DFT results

DFT (r2SCAN) gives C1b MnNiSb a max. atomic moment of 3.88 Bohr magnetons, a magnetisation μ0M of 0.93 T, a magnitude of the spin polarization at the Fermi level of 56 % and a magnetic energy difference ΔE = E_other − EFM (lowest-energy other order) of 162 meV per magnetic atom. Experiment gives it an ordered moment of 3.85 μB (for Mn, XMCD sum rules) and a saturation magnetisation of 0.84 T (cubic, 298 K).
DFT (r2SCAN) gives the Mn-Fe-Co compound MnFe₄Co₅ [P4/m, no. 83] a max. atomic moment of 3.40 Bohr magnetons, a magnetisation μ0M of 2.42 T, a magnitude of the spin polarization at the Fermi level of 58 % and a magnetic energy difference ΔE = E_other − EFM (lowest-energy other order) of 138 meV per magnetic atom.
r²SCAN+U predicts that AcCrO₃ (actinium chromium oxide) [Pm3̄m, no. 221] has a max. atomic moment of 2.36 Bohr magnetons, a magnetisation μ0M of 0.00 T and a magnetic energy difference ΔE = E_other − EFM (lowest-energy other order) of -113 meV per magnetic atom.
r²SCAN+U gives wurtzite manganous oxide [P6₃mc, no. 186] a max. atomic moment of 4.01 Bohr magnetons, a magnetisation μ0M of 0.00 T and a magnetic energy difference ΔE = E_other − EFM (lowest-energy other order) of -139 meV per magnetic atom. In experiments on MnO (Fm-3m), the ordered moment is 4.892 μB (for Mn, bulk).